Calculated properties

formula & symmetry & case & method & remark & result & measured \\
\hline
Ba2IrZnO6 & Fm-3m & biaxial ε∥ = -2%, (001) plane & vdW-DF-cx & not the ground state & electronic DOS in a window of about ±0.2 eV centered on the Fermi energy 0.441 states/eV per atom; spin polarisation in the vicinity of the Fermi level 24.87 %; largest on-site spin moment 1.179 μB & - \\
Sr3CaO4 & Pm-3m & - & HSE06 hybrid DFT & - & computed energy gap 4.84 eV & - \\
Cd4SnSiO8 & I-4 & - & DFT (PBEsol) & - & atomic volume 14.6 Å^3/atom & - \\
SbSO & I4/mmm & -2% uniaxial strain along [110] & HISS & doubtful & computed minimum direct band gap 1.562 eV & - \\
InBiSnS & R3m & - & PET-OMat-S (machine-learned potential) & - & GH 8.46 GPa; VRH-averaged elastic modulus E 22.73 GPa; elastic modulus C11 51.63 GPa; elastic modulus C12 39.10 GPa; elastic modulus C13 9.59 GPa; elastic modulus C33 26.51 GPa & - \\
Fe3GaSn2 & P6/mmm & - & DFT (PBEsol) & - & elastic modulus C44 61.14 GPa; largest on-site spin moment 1.897 μB; ν (Hill average) 0.275; polycrystalline P-wave velocity 5.241 km/s; aggregate shear-wave velocity VS 2.919 km/s; ΘD (elastic) 381.8 K & - \\
LiSrCuF6 & P312 & - & DFT (PBEsol) & - & atomic volume 13.1 Å^3/atom & - \\
BaScSe2 & R-3m & - & PET-OMat-S (machine-learned potential) & - & formation energy -1.73 eV atom⁻¹ & - \\
Li2MgZnN2 & R3m & - & DFT-LDA & doubtful: it includes the strain energy of another functional's geometry & formation energy -0.68 eV atom⁻¹ & - \\
Heusler TiCo2Ga & - & - & r2SCAN meta-GGA & - & lowest Γ-point phonon frequency excluding acoustic modes (imaginary reported as negative) 227.7 1/cm & - \\
L21 TaCo2Al & - & uniaxial strain ε = -0.75% along [110] & r2SCAN meta-GGA & - & lowest Γ-point phonon frequency excluding acoustic modes (imaginary reported as negative) 203.1 1/cm & - \\
LaHfPd2 & P4/mmm & - & DFT (PBEsol) & doubtful & average vF 3.986 10⁵ m/s & - \\
Ga2Al3P3Bi2 & Imm2 & - & rSCAN & doubtful: it includes the strain energy of another functional's geometry & formation energy -0.30 eV atom⁻¹ & - \\
KTlPb2Cl6 & R3 & biaxial ε∥ = +1%, (10-10) plane & r2SCAN meta-GGA & - & εs 18.4 & - \\
Sc3As2S & Immm & biaxial ε∥ = -3%, (100) plane & HSE06 hybrid DFT & doubtful: the average over energy may be far from the value at the Fermi level itself, and can even change the other way & electronic DOS in a window of about ±0.2 eV centered on the Fermi energy 0.219 states/eV per atom & - \\
MgHgC4N4S4 & I-4 & - & r2SCAN meta-GGA & doubtful: two programs disagree under PBEsol & atomic volume 20.4 Å^3/atom & - \\
cadmium diphosphide (CdP2) & Pna21 & biaxial ε∥ = +1.2%, (001) plane & HSE06 hybrid DFT & - & length of lattice vector a 10.06 angstrom; b-axis lattice constant 5.504 angstrom; c-axis length 5.149 angstrom; ρ_calc 4.062 g/cm3; average nearest-neighbor distance 2.311 angstrom; minimum distance from P to its nearest neighbors 2.174 angstrom & CdP2 (Pna21): a = 9.9, b = 5.408, c = 5.171 Å (diffraction, on the paper's own axes); unstrained CdP2 (α, Pna21): density = 4.19 g/cm³ (single crystal, directly measured density) \\
NbPt2S6 & C2/m & - & HSE06 hybrid DFT & - & computed energy gap 0.00 eV & - \\
HfRu2Si2 & I4/mmm & - & r2SCAN meta-GGA & - & formation energy -0.78 eV atom⁻¹ & - \\
TaNbFe & Imma & - & HISS & - & electronic DOS in a window of about ±0.2 eV centered on the Fermi energy 0.440 states/eV per atom; GH 77.87 GPa; VRH-averaged elastic modulus E 210.1 GPa; ν (Hill average) 0.349; polycrystalline P-wave velocity 5.320 km/s; aggregate shear-wave velocity VS 2.562 km/s & - \\
ordered Sn0.375Ge0.625 & Pmm2 & - & OFR2 & - & electronic DOS in a window of about ±0.2 eV centered on the Fermi energy 0.053 states/eV per atom & - \\
Al7PAs5Sb & R3m & same cell size and shape as Ga7PAs5Sb & HSE06 hybrid DFT & - & computed minimum direct band gap 1.530 eV & - \\
AlB4N5 & I-4 & - & vdW-DF2 & doubtful: it includes the strain energy of another functional's geometry & formation energy -1.26 eV atom⁻¹ & - \\
Co2AgAl & P3m1 & -1% uniaxial strain along [1-100] & EAM (force field) & - & lowest Γ-point phonon frequency excluding acoustic modes (imaginary reported as negative) 70.05 1/cm & - \\